Calculated properties

We ran DFT-PBEsol on Ti3CN2 [Immm, No. 71] and found that its E_f is -1.66 eV atom⁻¹.

When Sn2Si3C2Ge3 [R3m] is calculated with PET-MAD-S 1.6 (machine-learned potential), the average volume per atom is 19.1 Å3/atom.

We ran DFT-PBEsol on oxygen substituting for nitrogen (ON) in TaMoCN [P-6m2, No. 187] (1 of 8 replaced) and found that its substitutional energy is -1.30 eV.

When Cu (Fm-3m) is measured, the mean surface energy is 1.67 J/m² (near melting point). We ran PET-OMat-S (machine-learned potential) on the (111) fcc Cu surface (10.3-Å-thick slab) and found that its surface formation energy is 1.42 J m-2.

We ran SevenNet-0 (machine-learned potential) on a neutral vacancy on the arsenic sublattice (VAs) (site 2 of 2) in Al4PSbAs2 [I-4, No. 82] (vs. pure elements, 32 atoms/cell) and found that its E_form is 3.03 eV.

In experiments on HfO2 (phase not stated), the band gap is 5.6 eV (approximate, gate dielectric). We ran HSE06@PBE on the (100) HfO2 surface [P42/nmc, No. 137] (9.0-Å-thick slab) and found that its theoretical band gap is 4.76 eV.

When Au2Hg6SO3 [Pmm2, No. 25] is calculated with PBE+D3(BJ), the average volume per atom is 20.6 Å3/atom.

When a two-dimensional structure of ordered AlTe0.5Se0.5 [R3m, No. 160] (3L) is calculated with r2SCAN+D3(BJ) (remark: doubtful), the CBM depth below vacuum is 4.11 eV.

We ran PBE+D4 on neutral interstitial sulfur (S_{i}) in ordered Cd0.5Zn0.5S [P63mc, No. 186] (cell size N_atoms = 32) and found that its theoretical largest gap near EF is 0.878 eV and its theoretical energy gap between occupied and unoccupied states is 0.878 eV.

We ran DFT-PBE on a (110) film of TlAs (about 9 Å thick, with P for the outermost As) and found that its E_vac − E_VBM is 4.92 eV.

When carbon substituting for nitrogen (CN) in rock salt HfN [Fm-3m, No. 225] (1 of 16 replaced) is calculated with DFT-PBE, the average DOS within approximately ±0.4 eV of the Fermi level is 0.283 states/eV per atom.

We ran DFT-r2SCAN on CoNiCuPd [Pmm2] and found that its average volume per atom is 12.1 Å3/atom.

We ran r2SCAN+rVV10 on NbMo3S8 [Pmm2] and found that its average DOS within approximately ±0.4 eV of the Fermi level is 0.224 states/eV per atom.

We ran revPBE+D3(BJ) on the (100) surface of Cd2ZnTe3 [I-4m2] (9.0 Å film) and found that its E_vac − E_VBM is 5.13 eV.

When O substituting for N (site 4 of 4) in Ta3W3N4 [P4mm] (25% O) is calculated with WC, the average DOS within approximately ±0.4 eV of the Fermi level is 0.336 states/eV per atom.

When a neutral Cu-on-Ca antisite in HgBa2Ca2Cu3O8 [P4/mmm] (32-atom cell) is calculated with DFT-PBE, the average DOS within approximately ±0.4 eV of the Fermi level is 0.269 states/eV per atom.

When undoped LiO (P63/mmc) is measured, the optical gap is 3.0 eV (powder, 295 K, UV/Vis diffuse reflectance). When nitrogen substituting for oxygen (NO) (site 2 of 2) in LiO [P-62m, No. 189] (1 of 18 replaced) is calculated with DFT-HSE06, the theoretical largest gap near EF is 1.477 eV, the theoretical energy gap between occupied and unoccupied states is 1.402 eV, the total magnetization of the cell is 1 Bohr magnetons and the maximum site-projected spin moment is 0.469 Bohr magnetons.

Experimentally, bulk LiInSe2 (orthorhombic, Pna21) has a band gap of 2.86 eV (direct). We ran DFT-PBEsol on the (110) chalcopyrite LiInSe2 surface [I-42d, No. 122] (6.3-Å-thick slab) and found that its theoretical band gap is 1.82 eV.

We ran DFT (LDA) on the (010) GeSi2N4 surface [P21/m, No. 11] (7.4-Å-thick slab) and found that its CBM depth below vacuum is 5.11 eV.

We ran DFT-r2SCAN on HfSiC2 [P3m1, No. 156] and found that its lattice parameter a is 3.319 angstrom and its lattice parameter c is 10.97 angstrom.

When carbon substituting for nitrogen (CN) (site 3 of 3) in GaSc5N6 [P-3m1, No. 164] (dopant: C, 16.7%) is calculated with DFT-r2SCAN (remark: doubtful: the moment doesn't fit the electron count, so bands are partly filled on this k-mesh), the total magnetization of the cell is 0.723 Bohr magnetons and the maximum site-projected spin moment is 0.209 Bohr magnetons.

When a (110) slab of NiAl (approx. thickness 8 Å, Mn instead of the outermost Al) is calculated with DFT-PBEsol, the mean NN distance is 2.420 angstrom, the distance between the outermost atomic planes is 6.208 angstrom and the first-neighbor distance from a substitutional site to the film's host atoms is 2.488 angstrom.

When ZrN [P63/mmc, No. 194] is calculated with DFT-PBE, the average DOS within approximately ±0.4 eV of the Fermi level is 0.281 states/eV per atom.

We ran DFT (LDA) on neutral silicon on the carbon site (SiC) in Si2CGe [P63mc, No. 186] (cell size N_atoms = 32) and found that its average DOS within approximately ±0.4 eV of the Fermi level is 0.158 states/eV per atom.

When neutral indium on the aluminum site (InAl) (site 1 of 2) in ScInAl2O6 [R3, No. 146] (vs. pure elements, 40 atoms/cell) is calculated with MACE-MPA-0 (machine-learned potential), the E_form is 4.26 eV.

We ran DFT-PBEsol on the (100) Cu3Al surface [Pmmn, No. 59] (8.3-Å-thick slab) and found that its average DOS within approximately ±0.2 eV of the Fermi level is 0.382 states/eV per atom.

We ran DFT (LDA) on cobalt substituting for nickel (CoNi) in NiCu2 [Fm-3m, No. 225] (1 of 8 replaced) (remark: doubtful) and found that its total magnetization of the cell is 0.450 Bohr magnetons and its maximum site-projected spin moment is 0.917 Bohr magnetons.

We ran DFT-PBE on a neutral vacancy on the tellurium sublattice (VTe) (site 2 of 6) in BiSb3Te6 [Cm, No. 8] (cell size N_atoms = 30) and found that its average DOS within approximately ±0.4 eV of the Fermi level is 0.161 states/eV per atom.

When the (11-20) Pb3CdS4 surface [R-3m, No. 166] (10.2-Å-thick slab) is calculated with DFT-PBEsol, the CBM depth below vacuum is 4.11 eV.

When ordered CuBr0.75Cl0.25 [P-43m, No. 215] is calculated with PBE+SOC, the bulk modulus is 44 GPa.

We ran DFT-PBE on a neutral C-on-Si antisite (site 1 of 3) in Si6GeC5 [P31m] (36-atom cell) and found that its average outward breathing displacement of the defect's nearest neighbours is -0.228 angstrom and its maximum host-atom displacement Δr_max is 0.228 angstrom.

We ran DFT (LDA) on a (110) film of V2CB (about 8 Å thick ({100} on the underlying cubic axes), with Ti for the outermost V) and found that its average DOS within approximately ±0.2 eV of the Fermi level is 0.337 states/eV per atom.